A (110) slab of ordered In0.5Ga0.5As0.5Sb0.5 (P2221) (8.6-Å-thick slab) was studied in hybrid DFT (HSE06), where its calculated bandgap energy equals 1.48 eV.

A (100) slab of CaNiPN (P4/nmm) (10.9-Å-thick slab) was studied in hybrid DFT (HSE06), where its calculated bandgap energy equals 0.00 eV.

Fe4Pt4Pd2Mn5Ni (P2/m) was studied in hybrid DFT (HSE06) (remark: not the ground state), where its calculated bandgap energy equals 0.00 eV.

A (110) slab of TaCo (Cmcm) (12.7-Å-thick slab) was studied in DFT (r2SCAN), where its calculated bandgap energy equals 0.00 eV.

A (010) surface slab of TiV6Mo5 (slab thickness ca. 13 Å, Miller indices {110} in the underlying cubic lattice, Ta substitution at the outermost V positions) was studied in hybrid DFT (HSE06), where its calculated bandgap energy equals 0.00 eV.

The (010) surface of CuAlSeTe (Cc) (8.2 Å film) was studied in HISS, where its calculated bandgap energy equals 2.56 eV.

Within HSE06+D3(BJ), a nanosheet of MnV2S6 (C2/m) (layer number N = 1) (remark: doubtful) is found to have a calculated bandgap energy of 0.00 eV.

Within hybrid DFT (HSE06), BaIrRhP2 (I-4m2) is found to have a calculated bandgap energy of 0.00 eV.

Within DFT (LDA), ordered Ge1.5Si1.5C (Pm) is found to have a calculated bandgap energy of 0.00 eV.

Within hybrid DFT (HSE06), a (010) slab of ordered AlAs0.6Sb0.4 (Imm2) (10.4-Å-thick slab) is found to have a calculated bandgap energy of 1.14 eV.

A nanosheet of CeH2P2O6 (P-3m1) (2-layer slab) was studied in HISS, where its calculated bandgap energy equals 4.05 eV.

As measured, Zr0.5Ti0.5O2 (alloy, Pbcn) has a band gap of 3.65 eV (diffuse reflectance at room temperature). Within revPBE0, ordered Zr0.5Ti0.5O2 (Pmc21) is found to have a calculated bandgap energy of 5.15 eV.

A (110) slab of MgPtPdAl (F-43m) (17.4-Å-thick slab) was studied in optB88-vdW, where its calculated bandgap energy equals 0.00 eV.

A (010) slab of SrTaF7 (P21/m) (7.2-Å-thick slab) was studied in hybrid DFT (HSE06), where its calculated bandgap energy equals 8.06 eV.

Within r2SCAN0, CdAl4P4S (Cm) is found to have a calculated bandgap energy of 3.35 eV.

Within hybrid DFT (HSE06), Y4CoCuS2 (Pm) is found to have a calculated bandgap energy of 0.00 eV.